{"compound": "TiSi₂O₆", "space_group": "C2", "system": "-1% biaxial strain in the (100) plane", "method": "DFT-PBE", "volume [Å³ per atom]": 14.3}
{"compound": "AgAlTi₂O₆", "space_group": "P4/mmm", "method": "DFT (LDA)", "volume [Å³ per atom]": 10.6}
{"compound": "Fe₃Pb₂", "space_group": "R3̄m", "method": "EAM (force field)", "volume [Å³ per atom]": 18.6}
{"compound": "GaAs (gallium arsenide)", "space_group": "P6₃/mmc", "method": "PBE+D3", "volume [Å³ per atom]": 19.3, "expt.": "GaAs (F-43m): volume 22.59 Å³/atom (diffraction)"}